Ti₃SeTe₅ (P3m1), using the Zr₃SeTe₅ cell parameters
functional: DFT (LDA)
density of states within about 0.2 eV of the Fermi level: 0.597 states/eV per atom

TiW₅Al₂ (P-4m2)
functional: DFT (PBEsol)
calculated band gap: 0.00 eV

SrCoGaO₆ (P-31m)
functional: DFT (PBEsol)
volume: 12.6 Å³ per atom

CaMgMn4O10 (Amm2)
functional: DFT (PBEsol)
remark: not the ground state
net moment: 0.71 μB per atom

LuAgS₂ (I4₁md), pressurized to 1.5 GPa
functional: DFT (PBEsol)
mean electron mass: 0.24 electron masses

W₅AlN₆ (P3m1)
functional: hybrid DFT (HSE06)
energy of formation: -0.17 eV per atom

calcium indium sulfide (CaIn₂S₄) (R3m)
functional: rev-vdW-DF2
calculated smallest direct gap: 0.941 eV
observed: CaIn2S4 (Fd-3m): optical gap = 2.03 eV (powder, direct, hydrothermal microspheres, UV-Vis DRS Tauc plot)

2H-tungsten diselenide (P6₃/mmc), +3.38% [1-100]/[11-20] shear strain
functional: DFT (PBEsol)
hole mass (harmonic mean over directions): 0.885 m_e
observed: WSe2 (monolayer, P63/mmc): hole mass = 0.45 m_e (monolayer, temperature dependence of Shubnikov-de Haas oscillation amplitude)

AgIn (P4mm), initial space group Cmm2
functional: PET-OMAD-S (machine-learned potential)
energy of formation: 0.01 eV per atom

SrAlBi₂ (P4/mmm)
functional: TM
calculated band gap: 0.00 eV

Ti5Si (R32), at 2.5 GPa
functional: PBEsol+DMFT
largest lasting moment of a d shell in the paramagnet: 0.184 μB
largest instantaneous moment of a d shell: 1.666 μB
mass enhancement of the quasiparticles: 1.200

Ta4Mn (I4/m)
functional: MACE-MPA-0 (machine-learned potential)
elastic constant C44: 70.16 GPa
Poisson's ratio (Hill average): 0.368
longitudinal speed of sound in a polycrystal: 4.596 km/s
transverse speed of sound in a polycrystal: 2.102 km/s
elastic Debye temperature: 276.2 K

ZrPdSi (Pnma), +1.5% (001) biaxial strain
functional: DFT (PBEsol)
volume: 16.4 Å³ per atom

VN2S6 (R3)
functional: DFT (LDA)
remark: doubtful: it includes the strain energy of another functional's geometry
energy of formation: -0.06 eV per atom

Au₃Sn (I4/mmm)
functional: DFT (r2SCAN)
volume: 19.1 Å³ per atom

MnMoIr₆ (P-6m2), up-up-down spin configuration
functional: DFT (r2SCAN)
net moment: 0.13 μB per atom

La3NbO7 (Pnma), -2.4% biaxial strain in the (100) plane
functional: r2SCAN+SOC
hole mass (harmonic mean over directions): 2.174 m_e

SrCrO2 (P4/mmm), +2% biaxial strain in the (100) plane, other dimensions held
functional: PBEsol+DMFT
largest lasting moment of a d shell in the paramagnet: 3.834 μB
largest instantaneous moment of a d shell: 3.905 μB

Ba2Mg4GaSn3 (P-4m2), +1% uniaxial strain along [001]
functional: optB88-vdW
calculated band gap: 0.00 eV

ZrGeO4 (Cm), on the lattice of TiGeO4
functional: PBEsol+U
remark: doubtful
hole mass (harmonic mean over directions): 6.789 m_e

Sc₅Sb₄Se (I4/m)
functional: DFT (LDA)
density of states within about 0.2 eV of the Fermi level: 0.293 states/eV per atom

HCl₃ (P2₁/m)
functional: DFT (LDA)
energy of formation: -0.43 eV per atom

Cs₂PdHgBr₆ (I4/mmm), [100] axis strained uniaxially by -1%
functional: DD-PBE0
calculated smallest direct gap: 2.497 eV

TiMo₃Se₆Te₂ (Cm)
functional: rev-vdW-DF2
density of states within about 0.4 eV of the Fermi level: 0.346 states/eV per atom

Ti8Ru3Ag (P4/mmm)
functional: hybrid DFT (HSE06)
energy of formation: -0.49 eV per atom

Rb₂Ge₃Te₅ (C2/m)
functional: DFT (PBEsol)
energy of formation: -0.38 eV per atom

LuCuO₂ (R-3m)
functional: MACE-MPA-0 (machine-learned potential)
shear modulus (Hill average): 42.58 GPa
Young's modulus (Hill average): 115.2 GPa
elastic constant C11: 198.0 GPa
elastic constant C12: 71.84 GPa
elastic constant C13: 92.80 GPa
elastic constant C33: 280.9 GPa

Ag₄Cu₃Al (I4/mmm), [001] axis strained uniaxially by +3.6%
functional: DFT (r2SCAN)
lattice constant a: 3.900 Å
lattice constant c: 15.66 Å
density: 9.052 g/cm³
mean distance to the nearest neighbour: 2.741 Å
shortest distance from Ag to its first shell of neighbours: 2.736 Å
longest distance from Ag to its first shell of neighbours: 2.782 Å

Fe₆PtPdNi₂ (P4mm), -1.5% (001) biaxial strain
functional: DFT (PBEsol)
volume: 11.9 Å³ per atom

MoW₃S₈ (Imm2), [100] axis strained uniaxially by -1%
functional: r2SCAN+D3(BJ)
longest distance from W to its first shell of neighbours: 2.408 Å
mean transverse strain: 0.185 %

AgAuS2 (C2/m), +2.25% biaxial strain in the (010) plane
functional: rev-vdW-DF2
reflectance at 589 nm: 43.78 %
refractive index at 589 nm: 2.746
extinction coefficient at 589 nm: 2.346
refractive index at 193 nm: 1.520
extinction coefficient at 193 nm: 1.839

Mn₃Ge (P6₃/mmc), pressurized to 12 GPa
functional: SOGGA
net moment: 1.00 μB per atom
observed: Mn3Ge (D0_22, I4/mmm) at ambient pressure: saturation moment per atom = 0.23 μB (298 K, composition Mn3.4Ge)